DFT results

At the DFT-r2SCAN level, V2C [Pbcn] shows a lattice constant a of 4.511 Å, a lattice constant b of 5.738 Å and a lattice constant c of 5.002 Å. When it is measured, a = 4.567, b = 5.744, c = 5.026 Å (diffraction, on the paper's own axes).